In experiments on MgLa2Ni2 (P4/mbm), a = 7.645 Å (X-ray diffraction). MgLa2Ni2 [P4/mbm] was studied in DFT-PBEsol, where its lattice constant a equals 7.489 Å and its lattice constant c equals 3.862 Å.

Mg5Al3 [Amm2, #38] was studied in DFT-PBE, where its lattice constant a equals 5.019 Å, its lattice constant b equals 6.100 Å and its lattice constant c equals 10.53 Å.

Within DFT-PBEsol, substitutional Mo on the vanadium site in ZrVF6 [I4/mmm, #139] (1 in 4) is found to have a lattice constant a of 5.742 Å, a lattice constant c of 8.115 Å, a mean distance from the doped site to its 6 nearest neighbours of 2.053 Å and a change in volume per atom of 1.578 %.

niobium digermanide [P3212, #153] was studied in DFT-PBEsol, where its lattice constant a equals 4.940 Å and its lattice constant c equals 6.751 Å.

Within DFT-PBE, B2S2Te [I41md, #109] is found to have a lattice constant a of 6.252 Å and a lattice constant c of 8.735 Å.

Within DFT-PBE, substitutional Ag on the Au site (next to 4 Au and 8 Pt) in Pt5Au3 [I4/mmm, #139] (1 in 12) is found to have a lattice constant a of 5.663 Å, a lattice constant c of 8.184 Å, a mean distance from the doped site to its 12 nearest neighbours of 2.847 Å and a change in volume per atom of -0.110 %.

Substitutional Cr on the La site in KLaO2 [R-3m, #166] (1 in 7) was studied in DFT-PBEsol, where its lattice constant a equals 3.594 Å, its lattice constant c equals 18.53 Å, its mean distance from the doped site to its 6 nearest neighbours equals 2.118 Å and its change in volume per atom equals -5.115 %.

ordered In0.6Ga0.4P0.6Sb0.4 [Cm, #8] was studied in DFT-PBE, where its lattice constant a equals 7.398 Å, its lattice constant b equals 4.292 Å, its lattice constant c equals 17.75 Å, its density equals 4.878 g/cm³, its mean distance to the nearest neighbour equals 2.558 Å and its mean distance from Sb to its 4 nearest neighbours equals 2.729 Å.